Computed values

At the TM level, CrPV in P6̄2m (remark: doubtful: it includes the strain energy of another functional's geometry) shows a formation energy per atom of -0.75 eV atom⁻¹.
At the HSE06 level, FePd₉Ti₂ in P4/mmm (+1.5% shear strain between [001] and [100]) shows a net magnetic moment μ of 0.38 μ_B/atom.
At the EAM (force field) level, Cu₄Ni₃ in R3m shows a frequency of the lowest Γ-point optical mode (negative values denote imaginary frequencies) of 54.75 cm-1.
At the BEEF-vdW level, FePt₉V₂ in P4/mmm shows an average DOS within approximately ±0.4 eV of the Fermi level of 1.175 states/eV per atom, a near-EF spin polarization of 15.28 % and a max. atomic spin moment ms of 3.324 Bohr magnetons.
According to HSE06, MnSn in C2/m has a volume of 22.0 Å^3/atom.
At the GGA-PBEsol level, FeNi₈Pt₃ in P2/m (-1.5% biaxial strain in the (100) plane) shows an average DOS within approximately ±0.4 eV of the Fermi level of 1.318 states/eV per atom, a near-EF spin polarization of -43.51 %, a max. atomic spin moment ms of 2.860 Bohr magnetons, a strain-induced change in total energy of 6.293 meV/atom and an average in-plane stress (tensile positive) of -5.684 GPa.
At the r²SCAN level, VBO3 in R-3 (remark: not the ground state) shows a net magnetic moment μ of 0.00 μ_B/atom. Experiment gives VBO3 (R-3c) a net moment of 0.362 μB/atom (from static magnetisation).
According to HSE06, CeNi in Pm3̄m has a computed band-gap energy of 0.00 eV. Experiment gives CeNi (Cmcm) a band gap of 0 eV (a metal, no gap).